compound; space group; case; theory; remark; heat of formation [eV per atom]; lab value
PbSrSiGeO6; Pmmm; -; DFT (PBE); doubtful: it includes the strain energy of another functional's geometry; -1.99; -
Ga3Al2BAsSb5; Cm; -; PET-OMat-S (machine-learned potential); -; -0.02; -
SnTiS4; C2/m; -; DFT-LDA; doubtful: it includes the strain energy of another functional's geometry; -0.91; -
HfZr2TiN4; R3m; -; DFT (PBEsol); -; -2.03; -
In2S3; R-3c; -; rSCAN; doubtful: it includes the strain energy of another functional's geometry; -0.74; In2S3 (I41/amd): formation enthalpy -355.6 kJ/mol (298 K)
cuprite (Cu2O); -; -; r2SCAN meta-GGA; doubtful; -0.51; formation enthalpy -169 kJ/mol (298 K)
TaAg2CuS2Te2; Cmm2; -; PET-OMat-S (machine-learned potential); -; -0.43; -
ordered MgS0.5Se0.5; P3m1; -; r2SCAN+D3(BJ); doubtful: it includes the strain energy of another functional's geometry; -1.57; -
AgCu3Ni2; Amm2; -; DFT (PBEsol); -; 0.10; -
Pb3C2Ge; P3m1; -; DFT (PBE); -; 1.16; -
Hf2N2S; P63/mmc; -; SevenNet-l3i5 (machine-learned potential); -; -1.82; -
BaGe3; R-3m; -; DFT (PBE); -; -0.30; -
AlIn3Ga2Se6; -; sheet; PET-OMat-S+D3(BJ) (machine-learned potential); -; -0.48; -
Si2C; Imm2; -; DFT (PBEsol); doubtful: it includes the strain energy of another functional's geometry; 0.08; -
Sc2Ge2S5; P-3m1; -; PET-OMat-S (machine-learned potential); doubtful: it includes the strain energy of another functional's geometry; -1.10; -
B2 ScAg; Pm-3m; -; PET-OMat-S (machine-learned potential); -; -0.28; formation enthalpy -52.5 kJ/mol